DFT results

- ReMoTiTe6 (space group P3m1): r2SCAN+rVV10 formation energy -0.28 eV/atom
- NiPdTa2Si4 (space group Pm): DFT-r2SCAN average nearest-neighbor distance at the 12-coordinate Ta site 2.823 Å
- C10H4F2O2Se (space group Pnma): optPBE-vdW cell volume per atom 11.7 Å^3/atom
- Pd2PtCo (space group Pmm2): PBEsol+DMFT maximum dynamically screened moment of a d shell in the paramagnetic state 1.727 μB, largest instantaneous d-shell magnetic moment 1.960 μB, quasiparticle mass renormalization 3.465
- GeSc4STe6 (space group P-3m1): r2SCAN+rVV10 calculated lowest direct band-gap energy E_dir 0.875 eV
- PbSnCa2AsP (space group P4mm), ε_biax = +3% in the (001) plane: DFT-r2SCAN strain perpendicular to the (001) plane -1.142 %
- Al2P4N3As3 (space group Amm2): rVV10 formation energy 0.12 eV/atom
- SnMnLi2Se4 (space group I-4), +3% biaxial strain in (110), no Poisson relaxation: DFT-r2SCAN m_e* 0.52 m_0
- hexagonal WO3 (space group P6/mmm): SOGGA m_e* 0.24 m_0; vs experimental value: WO3 (P21/c): electron mass 0.9 m_e (298 K, approximate value)
- Al2Co (space group Fm-3m): DFT-r2SCAN formation energy -0.22 eV/atom
- Hf2ZrSnO8 (space group P-42m): DFT-r2SCAN onset of the high-absorption region (α ≥ 10/μm) 4.876 eV, R(589 nm) 14.39 %, refractive index at 589 nm 2.223, k at 589 nm 0.000, refractive index at 193 nm 2.764, k at 193 nm 0.995
- Ni8IrCoNb2 (space group P-4m2), uniaxial [100] strain of -1.6%: DFT-PBEsol lattice parameter c 6.583 Å, density 10.80 g/cm³, avg. NN distance r_NN 2.416 Å, minimum first-shell coordination distance d_min of Nb 2.679 Å, maximum first-shell Nb–neighbour separation r_max 2.856 Å, mean strain normal to the load axis 0.462 %
- PdCo2Si4 (space group R-3m): MACE-MPA-0 (machine-learned potential) cell volume per atom 13.7 Å^3/atom
- Co5Cu (space group Cmmm), +2.25% biaxial strain in (100), no Poisson relaxation: HSE03 calculated VBM–CBM gap 0.00 eV
- WNb2Ge2 (space group P4/mbm): DFT-r2SCAN DOS within ~0.2 eV of E_F 0.561 states/eV per atom, G_Hill 105.1 GPa, aggregate Young's modulus Y (VRH) 269.4 GPa, single-crystal elastic constant C11 342.9 GPa, single-crystal elastic constant C12 159.2 GPa, single-crystal elastic constant C13 146.9 GPa
- CuCl (space group F-43m), on the lattice of CuBr: PBE0 calculated VBM–CBM gap 2.15 eV; vs experimental value: unstrained CuCl (F-43m): band gap 3.4 eV
- CuPt-ordered GaInSb2: SevenNet-l3i5 (machine-learned potential) formation energy -0.11 eV/atom
- Cu3MoS4 (space group Imm2): DFT-PBEsol net spin moment 0.04 μB/atom
- B8 beryllium selenide, at p = 8 GPa: DFT-HSE06 cell volume per atom 13.6 Å^3/atom
- C6H3Cl3 (space group C2/c), at p = 4 GPa: HSEsol m_e* 2.15 m_0
- La2AsN (space group P4/mmm), uniaxial [110] strain of +2.4%: r2SCAN+D3(BJ) cell volume per atom 24.8 Å^3/atom
- Co5Ti3 (space group P4/mmm): mBEEF calculated VBM–CBM gap 0.00 eV
- C10H4Bi2S2 (space group P2_1/c): rVV10 DOS within ~0.4 eV of E_F 0.111 states/eV per atom
- Na3PSe4 (sodium tetraselenophosphate) (space group Pmn2_1), constrained to the Ag3PSe4 lattice: PET-MAD-S 1.6 (machine-learned potential) bulk elastic modulus 25 GPa
- CdPb3S4 (space group Pmn2_1): DFT-HSE06 calculated lowest direct band-gap energy E_dir 1.071 eV
- Au2Pd2AgNi (space group P3m1): DFT-HSE06 (remark: doubtful) spin polarization near E_F -0.70 %
- CuBS2 (space group P21): DFT-r2SCAN calculated lowest direct band-gap energy E_dir 1.254 eV; vs experimental value: CuBS2 (I-42d): optical gap 3.61 eV (at an unstated temperature, by diffuse reflectance, on a powder)
- WTiAs (space group P-62m): DFT-PBEsol cell volume per atom 15.3 Å^3/atom
- rock-salt magnesium selenide (space group Fm-3m), at p = 2 GPa: DFT-HSE06 calculated lowest direct band-gap energy E_dir 3.812 eV; vs experimental value: MgSe (zinc blende, F-43m) at ambient pressure: band gap 4.05 eV (300 K)
- Ir4FeLa2Ge3 (space group P-4m2): DFT-PBEsol (remark: not the ground state) bulk elastic modulus 166 GPa
- TaNi6As (space group P4/mmm): MACE-MPA-0 (machine-learned potential) bulk elastic modulus 185 GPa
- SnMoV2 (space group Ama2), +1.5% biaxial strain in (010), no Poisson relaxation: DFT-r2SCAN strain energy 8.902 meV atom⁻¹, direction-averaged in-plane stress σ_ip (positive for tension) 6.104 GPa